Simulation summary

| compound | space group | measured | theory | remark | result |
|---|---|---|---|---|---|
| (1 0 2) Ca24O32Sn3Xe surface | P4/mmm, no. 123 | - | r2SCAN | - | specific surface energy 1.08 J/m² |
| dithallium oxide | P6_3/mmc, no. 194 | Tl2O (R-3m): volume 22.51 Å³/atom (diffraction) | r²SCAN+rVV10 | - | volume per atom 22.5 Å^3/atom |
| (0001) copper(II) sulphide surface | R-3m, no. 166 | - | the study of adsorption in HSE06+D4 (starting from r²SCAN's structures) | - | hydrogen adsorption energy E_ads at the HSE06-D4 level 0.06 eV |
| AgCrK7O48Te7V8 | P3, no. 143 | - | HSE06 | - | computed energy gap including spin-orbit interaction 2.32 eV |
| SrCd2As2 | P-3m1 | - | r²SCAN+rVV10 | - | computed energy gap 0.69 eV |
| AlGeO6Ta | P4_2nm, no. 102 | - | r²SCAN+rVV10 | - | ΔEf -2.77 eV atom⁻¹ |
| As3NaO12Ti2 | R-3, no. 148 | - | r2SCAN | - | ΔEf -2.10 eV atom⁻¹ |
| (2 1 1) Al8Mn3O16Zn surface | P-4m2, no. 115 | - | r²SCAN+U | may be polar | specific surface energy 1.81 J/m² |
| Ag2CuS4Ta | P-42m, no. 111 | - | HSE06 | - | computed energy gap 2.81 eV |
| Fe10Si3Te3 | P21/m | - | r2SCAN | - | volume per atom 16.9 Å^3/atom |
| B2MoO6 | P2_1, no. 4 | - | r²SCAN+U+rVV10 | - | K0 32 GPa |
| CsN18Nb6Ti9 | P-31m, no. 162 | - | r2SCAN | - | ΔEf -1.49 eV atom⁻¹ |